Calculated properties

Crystal & Symmetry & System & Theory & Remark & Result & measured \\
\hline
hexagonal Ti$_3$PdC$_2$ & P6$_3$/mmc, No. 194 & - & r2SCAN with the coupling to phonons & - & Sommerfeld coefficient γ (r2SCAN, SOC-corrected where applicable) 17.27 mJ/(mol K²) & - \\
orthorhombic Mn$_2$FeGa$_3$ & Cmce, No. 64 & - & r²SCAN & - & ΔE$_f$ -0.2 eV per atom & - \\
tetragonal BaMg$_5$Sn$_2$ & P4/mmm, No. 123 & spin-orbit: if heavy & Eliashberg theory (on r2SCAN's linear response, with PBEsol's spin-orbit correction) & - & superconducting transition temperature from isotropic Eliashberg theory 0.0 K; anisotropic Eliashberg Tc with the r2SCAN functional (incl. SOC correction, if any) 0.0 K; electron-phonon coupling parameter λ$_{el}$-ph 0.32; ω$_{log}$ (r2SCAN, with any SOC correction) 12.3 meV; Sommerfeld coefficient γ (r2SCAN, SOC-corrected where applicable) 8.30 mJ/(mol K²); product λ⟨ω²⟩ of EPC constant and mean square phonon frequency in r2SCAN, with any SOC correction 93 meV² & - \\
orthorhombic La$_4$O$_4$SeS$_2$ & Amm2, No. 38 & - & r²SCAN & - & modulus of rigidity 35 GPa; elastic modulus (E) 93 GPa & - \\
trigonal BiGeSbO$_6$ & P312, No. 149 & - & r²SCAN & - & D$_{calc}$ 7.23 g/cc; energy relative to competing phases 4 meV atom⁻¹; E$_{coh}$ per atom 4.47 eV per atom & - \\
δ-tantalum nitride & Fm-3m, No. 225 & - & r²SCAN & - & ΔE$_f$ -1.0 eV per atom & TaN (hexagonal): formation enthalpy = -251 kJ/mol (298 K) \\
Bi12TiO20 & I23 & - & r2SCANh, of the electrons alone, at long wavelengths & - & refractive index anisotropy (Δn) 0.000; refractive index 2.323 & refractive index = 2.55 (at 632.8 nm) \\
Ruddlesden–Popper Sr$_3$V$_2$O$_7$ & - & gap: own, wavelength: 365, period: 100, width: 30, height: 150 & Meep, on r2SCAN+U & - & WGP extinction ratio at 365 nm 14.7 dB; TM transmittance of the wire-grid polarizer at 365 nm 71 % & - \\
Zn3CoFe8O16 & R3m & - & r2SCAN+U & - & B$_0$ 185 GPa & - \\
2H-WSe2 & P63/mmc & - & r2SCAN+rVV10 & - & calculated min. direct gap 1.61 eV & smallest direct gap = 1.69 eV (0 K, reflectance of the A exciton) \\
CaGeSe2 & Pm & (110) surface & r²SCAN & - & surface energy per unit area 0.3 J/m² & - \\
orthorhombic Sc$_3$InO$_6$ & Cmc2$_1$, No. 36 & - & r²SCAN & - & D$_{calc}$ 4.95 g/cc; energy relative to competing phases 134 meV atom⁻¹; E$_{coh}$ per atom 6.37 eV per atom & - \\
orthorhombic BiCdS$_2$Cl & Pnma, No. 62 & - & r2SCAN+rVV10 & - & ΔE$_f$ -0.8 eV per atom & - \\
low-temperature tetragonal La$_2$CoO$_4$ (101) & - & - & r²SCAN & - & surface energy per unit area 1.1 J/m² & - \\
orthorhombic Pr$_2$Ga & Pnma, No. 62 & - & rev-vdW-DF2 & - & D$_{calc}$ 6.89 g/cc; energy relative to competing phases 10 meV atom⁻¹; DOS at the Fermi level 0.98 per eV per atom & - \\
monoclinic thorium titanate & C2/c, No. 15 & - & r²SCAN & - & D$_{calc}$ 6.43 g/cc; energy relative to competing phases 2 meV atom⁻¹; E$_{coh}$ per atom 7.21 eV per atom & density = 6.462 g/cm³ (α, single crystal, from lattice constants, X-ray) \\
double perovskite cesium sodium scandium chloride & Fm-3m, No. 225 & - & the Bethe-Salpeter equation (on r2SCAN's bands) & - & S$_1$ exciton binding energy (BSE) 1.912 eV; ΔE$_{ST}$ 130.5 meV; f$_{osc}$ (first bright exciton, optimal polarization) 1.3 per nm³; total oscillator strength density of the lowest-lying bright exciton 1.34 per nm³; energy spacing from the lowest singlet exciton (S$_1$) to the first nondark one 402 meV; splitting between the lowest singlet and the lowest bright exciton 402 meV & - \\
Ge3TeSe2 & P3m1 & - & r2SCANh & - & ΔE$_f$ -0.1 eV per atom & - \\
tetragonal La$_5$IrSe$_4$ & I4/m, No. 87 & - & Meep, on r2SCAN & - & WGP extinction ratio at 365 nm 15.0 dB; TM transmittance of the wire-grid polarizer at 365 nm 73 % & - \\
cubic double perovskite BYNO & - & - & r2SCANh & without LO-TO splitting & highest-frequency Γ mode without LO–TO splitting 821 cm^-1 & highest zone-centre phonon = 806 cm⁻¹ (powder, Raman) \\
rhombohedral NiTa$_8$C$_4$S$_8$ & R-3m, No. 166 & - & r2SCAN, from the optical spectrum & - & ω$_p$,intra 2.96 eV & - \\
cubic nickel germanate & Fd-3m, No. 227 & temperature: 300 & Boltzmann equation in PET-OMat, on a structure that the potential relaxed and DFT didn't & - & average phonon linewidth-to-frequency ratio at room temperature from the Boltzmann transport equation with a machine-learned interatomic potential 1.04 %; κ$_C$/(κ$_P$ + κ$_C$) at room temperature (phonon BTE, ML potential) 1.78 %; 4-phonon scattering normalised by total scattering for heat-transporting modes at room temperature (phonon Boltzmann equation, MLFF) 2.8 %; phonon mean free path at 50% cumulative lattice thermal conductivity at room temperature (BTE, machine-learning potential) 122.1 nm & - \\
trigonal Mg$_2$ZnAs$_2$ & P3m1, No. 156 & temperature: 900, bands: hse06, carriers: holes, doping: 19 & AMSET without the carriers' screening of phonons (r2SCAN's bands fitted to HSE06's, with spin-orbit coupling) & - & p-type carrier mobility at 900 K computed with AMSET 10 cm2/V·s; AMSET-calculated p-type mobility at 900 K along the axis with the second-highest mobility 7 cm2/V·s; POP share of the total hole scattering rate at 900 K (pure crystal) 93 %; intrinsic hole–polar-phonon scattering rate at 900 K 251.7 per ps; AMSET carrier mobility at a p-type doping level of 10¹⁹ cm⁻³ and T = 900 K 9 cm2/V·s; σ (p = 10¹⁹ cm⁻³, 900 K, AMSET) 15 S/cm & - \\
Sr2AgIn3 & Cm & - & r2SCAN, from the optical spectrum & - & ω$_p$,intra 3.44 eV & - \\